Computed values

[PBEsol] H4Pb2CuO4Cl2 in P4mm, -2% biaxial strain in the (001) plane (remark: doubtful): largest local magnetic moment (spin contribution) = 0.600 μ_B, E_strain = 4.125 meV/atom
[MACE-MPA-0 (machine-learned potential)] InPbSe2 in No. 123: lowest zone-center optical phonon frequency (negative if imaginary) = 31.80 cm-1
[PBEsol] NbC2 in No. 191: computed bandgap = 0.00 eV
[PBEsol] Fe2Co3PtNi6 in Pm, -1% biaxial strain in the (010) plane: net magnetization = 1.18 μB per atom
[PBEsol] Nb2Ti2CN3 in No. 65, -2.25% uniaxial strain along [001]: average volume per atom = 10.0 Å³ per atom
[PBE+D3(BJ)] rock-salt SiC (remark: without LO-TO splitting): highest Γ-point phonon frequency = 432 cm-1; vs lab value: SiC (3-layer polytype, F-43m): highest zone-centre phonon 795 cm⁻¹ (Raman)
[PBE+D3] H-LaBO3 in No. 11, +2% uniaxial strain along [001], other dimensions held: hole effective mass (harmonic mean over directions) = 1.443 m0, E_strain = 1.849 meV/atom, uniaxial stress (+ tensile, − compressive) = 2.259 GPa
[PBEsol] LiMgIn2 in No. 216: average volume per atom = 21.9 Å³ per atom
[PET-MAD-S 1.6 (machine-learned potential)] ordered Sn0.25Ge0.375Si0.375 in No. 8, -1.2% uniaxial strain along [100]: average volume per atom = 24.4 Å³ per atom
[PET-MAD-S 1.6 (machine-learned potential)] Ru2Ni in No. 129, +1% biaxial strain in the (100) plane: E_strain = 3.465 meV/atom, average of the two in-plane principal stresses (tension taken as positive) = 4.453 GPa
[PBEsol] CrMoN2 in No. 164, +1.5% uniaxial strain along [1-100]: a = 2.794 Å, c = 5.338 Å, crystallographic density Dx = 8.172 g/cm^3, mean distance to the closest neighbouring atom = 2.055 Å, shortest center-to-vertex distance in the N coordination polyhedron = 2.023 Å, distance from nitrogen to the furthest atom in its first coordination sphere = 2.155 Å
[MACE-MPA-0 (machine-learned potential)] InSnTe2 in No. 123: average volume per atom = 32.1 Å³ per atom
[r2SCAN] D019 YAl3 in No. 194: density of electronic states g(E) within roughly 0.2 eV on either side of the Fermi level = 0.279 states/eV per atom
[rSCAN] InB3N4 in No. 215: formation energy from the elements = -0.31 eV/atom
[PBE] Lu9W4Mn in No. 194: formation energy from the elements = 0.20 eV/atom
[r2SCAN] Ta3W3C5 in No. 8: computed bandgap = 0.00 eV
[PBEsol] ordered MoSe1.5S0.5, two-dimensional crystal: computed bandgap = 1.59 eV
[PBE] AgCo2Al6 in No. 123, at 4 GPa: a = 4.124 Å, c = 8.351 Å, crystallographic density Dx = 4.532 g/cm^3, mean distance to the closest neighbouring atom = 2.444 Å, average of the 10 shortest interatomic distances from the Ag site = 2.646 Å
[PBEsol] FeAs in P63/mmc: crystallographic density Dx = 8.048 g/cm^3, mean distance to the closest neighbouring atom = 2.399 Å, a = 3.586 Å, c = 4.846 Å, average of the 8 shortest interatomic distances from the Fe site = 2.405 Å; vs lab value: FeAs (Pnma): density 7.83 g/cm³ (298 K)
[PBE] ordered Ge0.75Si0.25O2 in No. 44: average volume per atom = 9.3 Å³ per atom
[PBE] WZrSi2O8 in No. 6: crystallographic density Dx = 6.321 g/cm^3, mean distance to the closest neighbouring atom = 1.863 Å, a = 4.592 Å, unit-cell edge length b = 2.806 Å, c = 9.365 Å, cell angle beta (conventional cell) = 90.39 deg
[PBEsol] AlBN2 in P3m1, -1% biaxial strain in the (0001) plane: average electron effective mass = 0.49 m0
[HSE06@PBE] K2Sb2Al2O7 in No. 164: computed bandgap = 4.46 eV
[PBE] Cd4Mg2SeS5 in No. 156: average electron effective mass = 0.16 m0